| Compound | Space group | System | Functional | Remark | Result | lab value |
|---|---|---|---|---|---|---|
| rhombohedral Ni3Cu3Sn2 | R-3m | - | PBE | - | formation energy from the elements -0.05 eV per atom | - |
| CdPbS2 | P4/mmm | at 2 GPa | PET-MAD-S 1.6 (machine-learned potential) | - | atomic volume 23.0 Å³ per atom | - |
| rutile SnO2 | P42/mnm | - | PET-OMat-S (machine-learned potential) | - | atomic volume 12.6 Å³ per atom | volume = 11.92 Å³/atom (diffraction) |
| rhombohedral HfSiC2 | R3m | - | PBE | - | minimum optical phonon frequency ω_min at the Γ point (imaginary modes negative) 131.2 cm^-1; ⟨ε∞⟩ 11.86; direction-averaged n(0) 3.443 | - |
| bcc Au | - | - | PBEsol | - | cell length a 3.240 angstrom; calculated density 19.23 g/cm^3; mean distance to the closest neighbouring atom 2.806 angstrom | Au (Fm-3m): density = 19290 kg/m³, or 19.29 g/cm³ (293 K, pure) |
| orthorhombic TiNiIn | Amm2 | - | PBE | - | density of states N(E) averaged over approximately EF ± 0.4 eV 0.915 states/eV per atom; spin polarisation in the vicinity of the Fermi level 6.06 %; largest atomic spin magnetic moment 0.632 μB | - |
| orthorhombic ordered W0.75Mo0.25Se2 | Pmm2 | -1.6% [100] uniaxial strain | rev-vdW-DF2 | - | atomic volume 20.4 Å³ per atom | - |
| trigonal Al5BP6 | P3m1 | - | HSE06 | - | theoretical bandgap 1.64 eV | - |
| monoclinic ordered Ge1.5Si1.5N4 | Pm | -3% biaxial strain parallel to (001), zero out-of-plane strain | PBE | - | mean distance to the closest neighbouring atom 1.748 angstrom; smallest first-neighbour distance of silicon 1.718 angstrom; longest center-to-vertex distance in the Si coordination polyhedron 1.748 angstrom | - |
| orthorhombic ZrTa | Cmmm | - | PBE | - | minimum optical phonon frequency ω_min at the Γ point (imaginary modes negative) 12.68 cm^-1 | - |
| InGaSe2 | - | sheet, +2% biaxial strain in its plane | BLYP | - | ionization energy 5.55 eV | - |
| tetragonal Li3SbO4 | I4/mmm | (001) biaxial strain, ε = +0.8% | vdW-DF-cx | - | atomic volume 9.6 Å³ per atom | unstrained Li3SbO4 (P2/c): volume = 9.49 Å³/atom (293 K, diffraction) |
| LiAg2Sb | Fm-3m | - | WC | - | atomic volume 18.4 Å³ per atom | - |
| trigonal Pb2Si6C5Ge3 | P3m1 | - | r²SCAN | doubtful: it includes the strain energy of another functional's geometry | formation energy from the elements 0.38 eV per atom | - |
| orthorhombic Sc2AlInN4 | Pmm2 | (001) biaxial strain, ε = -2.4% | PBEsol | - | atomic volume 10.5 Å³ per atom | - |
| rhombohedral YAlO3 | R32 | - | MACE-MPA-0 (machine-learned potential) | - | formation energy from the elements -3.24 eV per atom | YAlO3 (perovskite, Pnma): formation enthalpy = -1813.4 kJ/mol (298 K) |
| ferroelectric LiNbO3 | R3c | -1.2% uniaxial strain along [0001] | HSE06@PBE | - | theoretical bandgap 5.45 eV | unstrained LiNbO3 (R3c): band gap = 4.0 eV (approximate) |
| hexagonal Mn3Ir | P63/mmc | +1.5% [1-100] uniaxial strain | SevenNet-0 (machine-learned potential) | - | atomic volume 11.8 Å³ per atom | - |
| tetragonal PbCuO2 | P4/nmm | (001) biaxial strain, ε = -1.6% | rev-vdW-DF2 | - | density of states N(E) averaged over approximately EF ± 0.2 eV 0.253 states/eV per atom; E_strained − E_unstrained 6.473 meV/atom; average of the two in-plane principal stresses (tension taken as positive) -3.958 GPa | - |
| KMnP | P4/nmm | - | PBEsol | - | atomic volume 25.9 Å³ per atom | volume = 22.77 Å³/atom (diffraction) |
| Sb2SSeTe | - | atomically thin sheet, in-plane εxx = εyy = +4.5% | r²SCAN+D3(BJ) | - | theoretical minimum vertical band gap 1.139 eV | - |
| monoclinic ordered GaP0.75As0.25 | Cm | -3% [010] uniaxial strain | GFN1-xTB (tight binding) | - | E_strained − E_unstrained 6.675 meV/atom; uniaxial stress (+ tensile, − compressive) -3.203 GPa | - |
| PbBr2 | - | sheet, +1.2% biaxial strain in its plane | MS2 | - | ionization energy 7.10 eV | - |
| orthorhombic Fe3Co3Pt2 | Pmmm | +2.25% [100] uniaxial strain, lateral dimensions fixed | LDA | - | magnetization M 1.65 μB per atom | - |